Simulation summary

With PBEsol, we obtain for Ni5PtPd2 (P4/mmm) a calculated band gap of 0.00 eV.
Calculations on Na4BN2Cl (P4/mmm) with PBE yield a calculated band gap of 1.05 eV.
With HSE06, we obtain for SnSiO4 (I-4) a calculated band gap of 4.94 eV.
Measurements on unstrained Ni2SrAs2 (I4/mmm) find a band gap of 0 eV (a metal, no gap). With r2SCAN, we obtain for Ni2SrAs2 (I4/mmm) (+3% (001) biaxial strain) a calculated band gap of 0.00 eV.
Experimentally, SnS0.75Se0.25 (alloy, orthorhombic, Pnma) has a smallest direct gap of 1.2 eV (film, UV-Vis transmission). Calculations on Sn4SeS3 (Pm-3m) (in the Pb4SeS3 lattice) with PBE yield a calculated band gap of 0.00 eV.
Calculations on Li5In3O4 (P2) with vdW-DF-cx yield a calculated band gap of 0.00 eV.
With PBE, we obtain for WHfN2 (P-6m2) (in the TiWN2 lattice) a calculated band gap of 0.00 eV.
With PBEsol, we obtain for Mo2ZrNbSi8 (Amm2) a calculated band gap of 0.00 eV.
Calculations on Na6SbBi (P-6m2) (-1% uniaxial deformation along [0001]) with PBEsol (remark: doubtful: the gap is so narrow that the bands may be crossed or inverted) yield a calculated band gap of 0.08 eV.
Calculations on CdHgSeTe (R3m) (+3% biaxial strain in the (0001) plane, other dimensions held) with PBE yield a calculated band gap of 0.00 eV.
With HSE06@PBE, we obtain for BiSb3Se2Te3S (Cm) ([010]–[100] shear strain: +2.4%) a calculated band gap of 0.00 eV.
Calculations on ZnCdSn2O4 (Pm) with LDA yield a calculated band gap of 0.65 eV.